[rVV10] Mo3ZrS5Te3 (space group P3m1, no. 156): magnetic moment = 0.04 μB per atom
[PBEsol+SOC] RuTi (space group P4/mmm, no. 123): calculated band gap Eg = 0.00 eV [experiment: RuTi (B2, Pm-3m): band gap 0 eV (a metal, no gap)]
[r2SCAN meta-GGA] Cs2GeF2Cl4 (space group I4/mmm, no. 139), biaxial ε∥ = +3%, (001) plane: atomic volume = 29.5 A^3/atom
[HSE06 hybrid DFT] FeCe2KO6 (space group R-3, no. 148) (remark: doubtful: the run may have ended in a false, metastable or unconverged electronic or spin state): calculated band gap Eg = 3.05 eV
[r²SCAN+D4] inverse perovskite InLa3O, +0.75% strain applied along the [110] axis: D(E) averaged from about 0.2 eV below to about 0.2 eV above EF = 0.585 states/eV per atom, strain energy = 0.465 meV/atom, σ_uniaxial (tensile > 0) = 0.742 GPa
[rVV10] InCu2Ca2 (space group Immm, no. 71): D(E) averaged from about 0.2 eV below to about 0.2 eV above EF = 0.448 states/eV per atom
[DFT-LDA] Mg6SSe5 (space group C2/m, no. 12): atomic volume = 19.7 A^3/atom
[MACE-MPA-0 (machine-learned potential)] Sn2AgCsO3 (space group C2, no. 5) (remark: without LO-TO splitting): highest phonon wavenumber at q = 0 (without LO–TO splitting) = 546 cm-1
[SevenNet-l3i5 (machine-learned potential)] InZn3Sr (space group I4mm, no. 107): atomic volume = 23.0 A^3/atom
[DFT (PBEsol)] Sn2GaAg (space group P4/mmm, no. 123): incompressibility = 63 GPa
[DFT (PBEsol)] Zn3Ni3Pt3ZrHf2 (space group Imm2, no. 44): E_f = -0.64 eV atom⁻¹
[r2SCAN meta-GGA] SnCoF6 (space group R-3, no. 148): maximum atom-resolved spin moment = 2.708 μ_B
[DFT (PBEsol)] MgHg2SeTe2 (space group Cm, no. 8): lowest zone-center optical phonon frequency (negative if imaginary) = 22.79 cm-1, lattice thermal conductivity at 300 K, averaged over x, y and z = 0.961 W m-1 K-1, average lattice thermal conductivity of the isotopically pure crystal at 300 K = 0.962 W m-1 K-1
[r²SCANh] AgYSeS (space group P3m1, no. 156), biaxial ε∥ = +0.5%, (0001) plane: calculated band gap Eg = 2.78 eV
[DFT-LDA] Cd2Cu2Ba2S5 (space group C2/m, no. 12): calculated lowest direct band-gap energy E_dir = 0.991 eV [experiment: band gap 2.21 eV (UV-vis diffuse reflectance)]
[DFT (PBEsol)] NiIr2Si6 (space group P-3m1, no. 164), at the lattice parameters of Co2NiSi6: basal-plane resistivity due to electron-phonon scattering at 300 K = 15.44 uOhm cm, c-axis electron-phonon resistivity at 300 K = 30.97 uOhm cm, electron-phonon coupling strength λ = 0.531, electron mean free path at 300 K = 8.134 nm
[vdW-DF-cx] NiIrY2B2N2 (space group P-4m2, no. 115): D(E) averaged from about 0.2 eV below to about 0.2 eV above EF = 0.312 states/eV per atom
[DFT-LDA] Ru2PtNi (space group Cmmm), +0.8% biaxial strain in the (100) plane: atomic volume = 13.0 A^3/atom
[PET-OMat-S (machine-learned potential)] RhRuBa2Ge2 (space group P-4m2, no. 115): E_f = -0.56 eV atom⁻¹
[HSE06 hybrid DFT] CuLaO3 (space group Ama2, no. 40): calculated lowest direct band-gap energy E_dir = 2.708 eV
[SevenNet-0 (machine-learned potential)] Lu3YSb2S2 (space group Cm, no. 8): incompressibility = 76 GPa
[r2SCAN meta-GGA] Be2CdSe2Te (space group Cmc21): hole effective mass (harmonic mean over directions) = 0.344 m0
[DFT (PBEsol)] Nb2Li2Se3S (space group P3m1, no. 156), -3% strain applied along the [11-20] axis: atomic volume = 16.8 A^3/atom
[HSEsol] chalcopyrite CuInS2 (space group I-42d), -3% biaxial strain in the (001) plane: calculated lowest direct band-gap energy E_dir = 1.069 eV [experiment: unstrained CuInS2 (chalcopyrite, I-42d): band gap 1.5 eV (298 K)]
[DFT (PBEsol)] MgK2Br2I2 (space group I4/mmm, no. 139): electron effective mass = 0.37 m0
[DFT (PBEsol)] ReB2-type ruthenium diboride, -1% strain applied along the [0001] axis (remark: without LO-TO splitting): highest phonon wavenumber at q = 0 (without LO–TO splitting) = 716 cm-1
[HSE06 hybrid DFT] CuNi2W (space group P4/mmm, no. 123) (remark: doubtful: it includes the strain energy of another functional's geometry): E_f = 0.13 eV atom⁻¹
[DFT (PBEsol)] TaNbRu4Pt2 (space group I4/mmm): lowest zone-center optical phonon frequency (negative if imaginary) = 86.80 cm-1
[r2SCAN meta-GGA] Ba2YO4 (space group I4/mmm): E_f = -2.90 eV atom⁻¹
[r²SCAN+D3(BJ)-ATM] AlNaP2Se3S3 (space group P1, no. 1): atomic volume = 22.7 A^3/atom
[DFT (PBEsol)] CuRbS (space group I4/mmm, no. 139): low-frequency dielectric constant = 6.4
[r2SCAN meta-GGA] Zn3Rh6NbHf2 (space group Immm, no. 71), -0.75% strain applied along the [010] axis: maximum first-shell Rh–neighbour separation r_max = 3.161 Å, mean strain normal to the load axis = 0.320 %